When C₁₂H₇Br₂N (P2₁, no. 4) is calculated with HSE06, the computed band gap is 3.61 eV. As measured, K2TeBr6 (P21/c) has an optical gap of 2.17 eV (optical). We ran r2SCAN on cubic K2TeBr6 (Fm-3m) and found that its electronic band gap at the r2SCAN level without SOC is 1.99 eV. We ran r2SCAN on La₂RhGe (P2₁/m, no. 11) and found that its E_form is -0.84 eV atom⁻¹. We ran r2SCAN on Mn₃Pd₄Pt (Cmmm, no. 65) and found that its Mn–Pd nearest-neighbor distance is 2.65 Å and its Mn–Pt nearest-neighbor distance is 2.71 Å. We ran r2SCAN on ordered Ta₂Ga₀.₅Al₀.₅ (P4/mcc, no. 124) and found that its volume-specific absorption cross-section σ_abs/V of a small sphere in H₂O (400–700 nm) is 12 μm²/μm³ and its volume-specific absorption cross-section σ_abs/V of a small sphere in H₂O (700–1350 nm) is 4.6 μm²/μm³. We ran r2SCAN+rVV10 on CrTeBr (P3m1, no. 156) and found that its Cr–Br nearest-neighbor distance is 2.65 Å and its Cr–Te nearest-neighbor distance is 2.68 Å. When the 193Ir nuclear gamma resonance (NGR) spectrum of Hf₄IrAs (P4/mcc, no. 124) is calculated with r2SCAN, the isomer shift (IS) at the Ir site relative to Ir metal is 2.19 mm/s. We ran r2SCAN + SOC on Sr2NH (Fd-3m) and found that its SOC-induced valence-band spin splitting is 0.00 meV, its valence-band spin-splitting constant is 0.00 eV Å, its SOC-induced conduction-band spin splitting is 0.00 meV and its k-linear conduction-band spin-splitting coefficient is 0.00 eV Å.